Computed values

Within DFT-r2SCAN, Cu$_3$Rh$_2$ (space group No. 139) (remark: doubtful) is found to have a magnetic moment per atom of 0.34 μB/atom.
Within DFT-r2SCAN, HgAg$_2$GeS$_4$ (space group No. 121) (-2% (001) biaxial strain) is found to have a cell volume per atom of 22.8 Å³ per atom.
AlNb (space group No. 65) was studied in DFT-PBEsol, where its cell volume per atom equals 16.4 Å³ per atom.
Within DFT-HSE06, BaCaCu4Si4 (space group Cmmm) is found to have a Debye temperature from elastic constants of 397.8 K.
Within DFT-PBEsol, HfCuLaS$_4$ (space group No. 74) is found to have a cell volume per atom of 22.4 Å³ per atom.
ordered Zr$_{0.5}$Ti$_{0.5}$Ni$_3$ (space group No. 65) was studied in PET-OMat-S (machine-learned potential), where its isotropic shear modulus μ (Hill approximation) equals 74.04 GPa, its Hill-averaged Young's modulus equals 194.8 GPa, its highest Gamma-point phonon wavenumber of the calculated cell equals 255.4 1/cm, its TiNi$_3$–ZrNi$_3$ mixing energy (I4/mmm endmembers as reference) equals 10.90 meV/atom, its Poisson's ratio from the Hill-averaged bulk and shear moduli equals 0.316 and its aggregate compressional wave velocity V$_P$ equals 5.795 km s⁻¹.
W3TiV2C6 (space group P3m1) was studied in DFT-PBEsol, where its bulk modulus K equals 344 GPa.
As measured, unstrained TeO2 (P41212) has a refractive index of 2.37 (single crystal). As measured, unstrained TeO2 (alpha, tetragonal paratellurite, P41212) has an electronic permittivity of 5.38 (single crystal, along c, 300 K, FT-IR reflectance). Within DFT-r2SCAN, tellurium dioxide (space group No. 43) (+2% (001) biaxial strain) is found to have a min. optical phonon freq. at Γ (imag. as negative) of 129.3 1/cm, a mean high-frequency relative permittivity of 4.405 and a n$_∞$ (orientational average) of 2.099.
Bi$_2$CuRuO$_6$ (space group No. 146) (P = 4 GPa) was studied in DFT-HSE06 (remark: not the ground state), where its magnetic moment per atom equals 0.30 μB/atom.
Within HISS, Mo$_2$W (space group No. 65) is found to have an electronic density of states near the Fermi level (within about 0.2 eV) of 0.361 states/eV per atom.
Within PBEsol+DMFT, Ru$_2$Cr (space group No. 65) (lattice fixed to that of CrAu$_2$) is found to have a theoretical bandgap energy of 0.00 eV.
Within SevenNet-l3i5 (machine-learned potential), SnSr$_2$O$_3$F$_2$ (space group No. 129) is found to have an elastic tensor component C$_{44}$ of 9.34 GPa, a Poisson's ratio from the Hill-averaged bulk and shear moduli of 0.372, an aggregate compressional wave velocity V$_P$ of 4.790 km s⁻¹, a polycrystalline transverse sound velocity of 2.159 km s⁻¹ and a Debye temperature from elastic constants of 288.5 K.
Within DFT-r2SCAN, ordered Hf$_{1.5}$Ti$_{2.5}$In (space group No. 5) is found to have a ρ of 8.502 g/cm^3, an average nearest-neighbor distance ⟨d$_{NN}$⟩ of 2.914 angstrom, an a-axis length of 5.151 angstrom, a lattice constant b of 15.28 angstrom, a lattice constant c of 5.150 angstrom and a conventional unit-cell parameter β of 104.5 deg.
In experiments on unstrained ZnS (sphalerite, F-43m), the density is 4 g/cm³ (298 K). cubic zinc sulfide (+1% strain applied along the [110] axis) was studied in DFT-r2SCAN, where its ρ equals 4.124 g/cm^3, its average nearest-neighbor distance ⟨d$_{NN}$⟩ equals 2.334 angstrom, its shortest bond length from S to its first coordination sphere equals 2.334 angstrom, its maximum first-shell bond length around sulfur equals 2.338 angstrom and its mean transverse strain ε$_{trans}$ equals -0.294 %.
Within r2SCAN+rVV10, SnPtS$_2$Se (space group No. 12) is found to have a bulk modulus K of 30 GPa.
Within PET-OMat-S (machine-learned potential), ordered Ta$_{2.5}$Nb$_{0.5}$N$_5$ (space group No. 38) is found to have a bulk modulus K of 231 GPa.
barium aluminum niobate (space group No. 225) was studied in DFT-r2SCAN (remark: doubtful), where its effective mass of electrons equals 1.07 m₀.
nickel orthosilicate (space group No. 227) was studied in Hartree-Fock, where its magnetic moment per atom equals 0.57 μB/atom.
Within DFT-r2SCAN, RbLiZnS2 (space group I-4m2) is found to have a lattice thermal conductivity at 300 K, averaged over x, y and z of 2.763 W/m·K, a κ$_L$ perpendicular to c at 300 K of 3.337 W/m·K, a lattice thermal conductivity κ$_L$ along c at 300 K of 1.615 W/m·K and an isotropic average of the lattice thermal conductivity tensor at 300 K in the absence of isotopic disorder of 2.814 W/m·K.
Within DFT-r2SCAN, PdAg$_3$ (space group No. 139) is found to have an electronic density of states near the Fermi level (within about 0.2 eV) of 0.261 states/eV per atom and a Fermi velocity averaged over the Fermi surface of 11.21 10⁵ m/s.
GaAgSc (space group No. 187) was studied in DFT-PBEsol, where its elastic tensor component C$_{13}$ equals 57.73 GPa, its elastic tensor component C$_{33}$ equals 124.3 GPa, its elastic tensor component C$_{44}$ equals 45.03 GPa, its direction-averaged Drude plasma frequency equals 5.200 eV, its basal-plane Drude plasma energy ħω_p equals 4.142 eV and its c-axis Drude plasma frequency equals 6.841 eV.
Within WC, AlGa$_2$N$_3$ (space group No. 119) (-0.8% strain applied along the [110] axis) is found to have a strain energy E$_s$ of 0.373 meV/atom and a longitudinal stress in uniaxial tension (+) or compression (−) of -1.325 GPa.
Within PBEsol on HSE06 bands + spin-orbit coupling, GeC (space group R-3m) (+3% biaxial strain in the (10-10) plane) (remark: doubtful) is found to have a Tr(μ$_h$)/3 at T = 300 K of 733.7 cm²/(V s), a mean μ$_p$ within the strained plane at T = 300 K of 310.8 cm²/(V s) and a μ$_h$ (300 K, perpendicular to the strained plane) of 1580 cm²/(V s).
BiTe$_2$ (space group No. 2) was studied in rVV10, where its cell volume per atom equals 35.9 Å³ per atom.
barium indate (space group No. 121) was studied in PBEsol+D3(BJ) (remark: doubtful: it includes the strain energy of another functional's geometry), where its formation enthalpy equals -2.17 eV atom⁻¹.
Within DFT-r2SCAN, Ca2Mg4TeS5 (space group C2/m) is found to have a formation enthalpy of -1.78 eV atom⁻¹.
TiWS2Se2 (space group P-3m1) (at 6 GPa) was studied in DFT (LDA), where its electronic density of states near the Fermi level (within about 0.2 eV) equals 0.329 states/eV per atom.
FePt (space group P4/nmm) was studied in SevenNet-0 (machine-learned potential) (remark: doubtful: it relaxed to a cell whose proportions differ from the given one's by over 8%; without LO-TO splitting), where its maximum zone-center phonon frequency (no LO-TO splitting) equals 410 1/cm.
TaMo3CN (space group Cm) was studied in PET-OMat-S (machine-learned potential), where its bulk modulus K equals 253 GPa.
Within DFT-HSE06, ZnAgCaSi$_2$ (space group No. 119) ((001) plane strained biaxially by +3%, remaining dimensions unchanged) is found to have an electronic density of states near the Fermi level (within about 0.2 eV) of 0.163 states/eV per atom, a strain energy E$_s$ of 17.04 meV/atom and a direction-averaged in-plane stress σ$_{ip}$ (positive for tension) of 4.498 GPa.
Sc3AlN4 (space group Pm-3m) (-1.5% uniaxial strain along [001]) was studied in B3LYP, where its theoretical direct gap E$_g$,dir equals 1.839 eV.
PbSnK2F6 (space group No. 6) was studied in DFT-r2SCAN, where its mean high-frequency relative permittivity equals 2.506 and its n$_∞$ (orientational average) equals 1.583.